DFT results

As8BrIn23MnSe23(010) surface (Cm) by r2SCAN+rVV10 → E_surf 0.60 J/m^2
AlCrO3 (R3c) by r2SCAN meta-GGA → total magnetic moment per atom 0.60 μ_B/atom
AlTaO4 (aluminum tantalate) (I4_1md) by HSE06 hybrid DFT → calculated band gap Eg 4.31 eV
MgSe5Zn4 (Pmn2_1) by r2SCAN meta-GGA → theoretical density 5.03 g cm⁻³, formation energy ΔEcp relative to the most competing phases 24 meV per atom, crystal binding energy relative to isolated atoms 2.97 eV atom⁻¹
orthorhombic cesium tin bromide (Pnma), H at an interstitial site by the study of a defect (r2SCAN+rVV10, against HSE06's band edges) → E_form (mid-gap Fermi level, growth conditions favoring the defect) 1.11 eV, defect formation energy of interstitial hydrogen in the +1 charge state for EF at the top of the valence band 2.18 eV
NdYGe2 (Pmn21) by r2SCAN meta-GGA → shear modulus μ 58 GPa, modulus of elasticity 140 GPa
Ge3Si (P3m1) by HSE06 hybrid DFT → calculated smallest direct band-gap energy Eg,dir 0.65 eV, calculated band gap in the presence of spin-orbit coupling 0.55 eV
Be4O5Zn (P2_1) by r2SCAN meta-GGA → cell volume per atom 7.7 Å3/atom
BaLi2S4Si (I-42m) by r2SCAN0 → calculated band gap Eg 4.65 eV
Ho2Ni2Pb(111) surface (Cmmm), without spin polarization by r2SCAN meta-GGA → electron work function 3.72 eV
HfTe (P4/nmm) by r2SCAN+D3 → bulk elastic modulus 54 GPa
MgCu2-type HfMo2(211) surface by r2SCAN meta-GGA → electron work function 3.89 eV
Bi3SSe3(10-1) surface (P2_1/m) by r2SCAN meta-GGA → adsorption energy of the undissociated CO2 molecule with the r²SCAN meta-GGA -0.18 eV
Cu2WO4 (C2/c) by r2SCAN meta-GGA → cell volume per atom 12.6 Å3/atom [experimental value: Cu2WO4 (P1): volume = 12.58 Å³/atom (diffraction)]
FeO48PSi22 (P1) by r2SCAN meta-GGA → calculated band gap Eg 3.10 eV
Ca7Cu8LiO16(101) surface (Cm) by r2SCAN meta-GGA → E_surf 1.06 J/m^2
AuMo4Pd3 (P4mm) by DFT (PBEsol) → theoretical density 12.37 g cm⁻³, formation energy ΔEcp relative to the most competing phases 60 meV per atom, electronic DOS g(EF) 0.61 per eV per atom
Ti2FeRh (Fm-3m) by r2SCAN meta-GGA → total magnetic moment per atom 0.21 μ_B/atom
Ca2In2O5 (Cc) by r2SCAN meta-GGA → total magnetic moment per atom 0.00 μ_B/atom
AlCCuFe6 (F-43m), double counting: fixed, kelvin: 600 by r2SCAN+DMFT at 600 K with a fixed double counting, paramagnetic → PM-state E_gap (DMFT) 0.0 eV
Cu3PSe3S (Cm) by HSE06 hybrid DFT → E_f -0.29 eV atom⁻¹
B15Cu16GaS32 (P-4) by r2SCANh → cell volume per atom 14.3 Å3/atom
GdO12Sc3Y2 (Cm) by HSE06 hybrid DFT → calculated smallest direct band-gap energy Eg,dir 5.54 eV
Ir2P2Ra(01-12) surface (P3_221) by r2SCAN meta-GGA → E_surf 0.95 J/m^2
HfMg2N4Ti (C2/c) by r2SCAN+rVV10 → shear modulus μ 157 GPa, modulus of elasticity 375 GPa
CdN8Sn4Zn3 (P-4) by r2SCAN+rVV10 → theoretical density 6.70 g cm⁻³, formation energy ΔEcp relative to the most competing phases 40 meV per atom, crystal binding energy relative to isolated atoms 3.74 eV atom⁻¹
ThZnAsN (P4/nmm) by r2SCAN meta-GGA → calculated band gap Eg 0.66 eV
CdIn2N4Sn (Pc) by r2SCAN+rVV10 → theoretical density 6.94 g cm⁻³, formation energy ΔEcp relative to the most competing phases 43 meV per atom, crystal binding energy relative to isolated atoms 3.69 eV atom⁻¹
P2S6Th (P4_2/m) by r2SCAN+rVV10 → cell volume per atom 26.1 Å3/atom
ilmenite-type MgSnO3 (R-3) by HSE06 hybrid DFT → calculated smallest direct band-gap energy Eg,dir 4.73 eV
C20CuHf8Nb4S16Ti20 (P3m1) by r2SCAN meta-GGA → theoretical density 6.39 g cm⁻³, formation energy ΔEcp relative to the most competing phases 62 meV per atom, crystal binding energy relative to isolated atoms 6.65 eV atom⁻¹, electronic DOS g(EF) 0.22 per eV per atom
Hf2InN(20-23) surface (P6_3/mmc) by r2SCAN meta-GGA → E_surf 1.66 J/m^2